First-principles data

[r2SCAN+U+rVV10] trigonal CsCu₂NiCl₈ (P-3): volume = 24.0 Å³/atom
[r2SCAN] hexagonal YMg₅ (P6/mmm): volume = 25.0 Å³/atom
[r2SCAN+rVV10] tetragonal Au₂CdAt₄ (I-42m): volume = 38.0 Å³/atom
[r2SCAN] rhombohedral Ti₂Pd₂Sn (R-3m): volume = 16.6 Å³/atom
[r2SCAN+rVV10] triclinic C₁₂H₁₄Fe₂N₄O₄S₂ (P-1): volume = 10.6 Å³/atom
[r2SCAN] hexagonal La₂Ir₇Al₁₂ (P-6): volume = 16.5 Å³/atom
[r2SCAN] rhombohedral ScZrPd₂Sn₂ (R3m): volume = 21.5 Å³/atom
[r2SCAN] orthorhombic manganese tetraboride (Immm): volume = 7.3 Å³/atom; vs lab value: MnB4 (C2/m): volume = 7.33 Å³/atom (diffraction)
[r2SCAN] BaPt2As2 (C2/m): volume = 22.9 Å³/atom
[r2SCAN] rhombohedral ZrV₆Sn₄ (R-3m): volume = 17.4 Å³/atom
[r2SCAN] orthorhombic LaNi₅B₂ (Immm): volume = 11.7 Å³/atom
[r2SCAN] rhombohedral Mg₄Pd₅Sn₆ (R3m): volume = 21.1 Å³/atom
[r2SCAN] orthorhombic Y₂In₃Ga₃ (Pmmm): volume = 21.9 Å³/atom
[r2SCAN] monoclinic Sr₂Mn₂P₂N (C2/m): volume = 19.1 Å³/atom
[r2SCAN] PtAu2Zn8 (C2/m): volume = 15.8 Å³/atom
[r2SCAN+U] trigonal Ba₃LaFe₂O₉ (P-3m1): volume = 14.2 Å³/atom